formula & symmetry & system & theory & volume [Å³/atom] & lab value \\
\hline
CuInSnS₄ & P4₁22 & - & r2SCAN+rVV10 & 20.4 & - \\
Sr4IrZn3 & Pmm2 & - & DFT-PBEsol & 28.4 & - \\
Al₃₂B & Pm3̄m & no spin & DFT-r2SCAN & 15.8 & - \\
BaZnO₂ (barium zinc oxide) & P3₁21 & - & DFT-r2SCAN & 16.8 & volume 17.00 Å³/atom (diffraction) \\
Zn₂ScSbO₆ & R3 & - & r2SCAN+rVV10 & 11.0 & - \\
L21 Rh₂CuSn & - & - & DFT-r2SCAN & 14.6 & volume 14.51 Å³/atom (diffraction) \\
Al2SbP & P-4m2 & - & DFT-HSE06 & 24.6 & - \\
G-phase Ta₆Co₁₆Ge₇ & - & - & DFT-r2SCAN & 12.5 & - \\